Calculated properties

compound & symmetry & system & method & remark & result & experiment \\
\hline
In2GaN3 & P3m1 & Mg substituting for In (site 2 of 2), 25% Mg & hybrid DFT (HSE06) & doubtful: the moment doesn't fit the electron count, so bands are partly filled on this k-mesh & calculated largest gap near E$_F$ 0.340 eV; calculated ε(lowest unoccupied) − ε(highest occupied) 0.000 eV; total spin magnetic moment of the cell 0.837 μB; maximum local spin moment 0.567 μB & - \\
β-Ag$_8$SnSe$_6$ & - & - & PBE0 & - & calculated largest gap near E$_F$ 1.328 eV; calculated ε(lowest unoccupied) − ε(highest occupied) 1.328 eV & band gap 0.8 eV (powder, optical absorption) \\
rhombohedral ScN & R-3m & $\mathrm{O_{N}}$, under +2% of biaxial strain in the (111) plane, 6.25% O & mBJ & - & calculated largest gap near E$_F$ 0.965 eV; calculated ε(lowest unoccupied) − ε(highest occupied) 0.000 eV & undoped ScN (Fm-3m): band gap 0.9 eV \\
Cs2AgInCl6 double perovskite & Fm-3m & - & HSE06@PBE & - & calculated largest gap near E$_F$ 2.260 eV; calculated ε(lowest unoccupied) − ε(highest occupied) 2.260 eV & - \\
double perovskite Sr$_2$NiMoO$_6$ & I4/m & $\mathrm{N_{O}}$ (4-fold site), 8.33% N & PBE0 & doubtful: the run may have ended in a false, metastable or unconverged electronic or spin state & calculated largest gap near E$_F$ 0.531 eV; calculated ε(lowest unoccupied) − ε(highest occupied) 0.000 eV; maximum local spin moment 1.625 μB & Sr2NiMoO6 (I4/m): band gap 2.1 eV (nanostructure, optical absorption) \\
rhombohedral Al$_2$O$_3$ & R3m & neutral $\mathrm{V_{O}}$ (site 3 of 3), 35-atom cell & DFT (PBE) & - & calculated largest gap near E$_F$ 3.397 eV; calculated ε(lowest unoccupied) − ε(highest occupied) 3.397 eV & undoped Al2O3 (phase not stated): band gap 8.7 eV (approximate value) \\
tetragonal SiO$_2$ & I-4m2 & - & PBE0@PBE & - & calculated largest gap near E$_F$ 8.231 eV; calculated ε(lowest unoccupied) − ε(highest occupied) 8.231 eV & SiO2 (phase not stated): band gap 9.0 eV (300 K) \\
triclinic In$_6$PAs$_5$ & P1 & - & hybrid DFT (HSE06) & - & calculated largest gap near E$_F$ 0.590 eV; calculated ε(lowest unoccupied) − ε(highest occupied) 0.590 eV & - \\